Simulation summary

Within r²SCAN+U, Cd2MnI6 (Pm) is found to have a formation energy of -0.74 eV per atom.
Within r2SCAN, Mn7Cl12 (R-3, no. 148) is found to have a net magnetization of 0.00 μB per atom.
BaLuO(BO3) (P-6) was studied in HSE06, where its calculated smallest direct band-gap energy Eg,dir equals 5.34 eV.
Within r²SCAN+rVV10, Ca2PbHfO6 (P21/c, no. 14) is found to have a formation energy of -2.85 eV per atom.
Within PBEsol, SrNi3 (R-3m) is found to have a formation energy of -0.02 eV per atom.
Within HSE06, Cd4Te3Se (I-42m, no. 121) is found to have a calculated E_gap of 1.42 eV.
Within PBE, Ba2BiNbO6 (R-3, no. 148) is found to have a net magnetization of 0.00 μB per atom.
In the lab, B2O3 (P3121) shows a volume of 9.05 Å³/atom (diffraction). α-B2O3 (P3121) was studied in r²SCAN0, where its V/N equals 9.0 Å³/atom.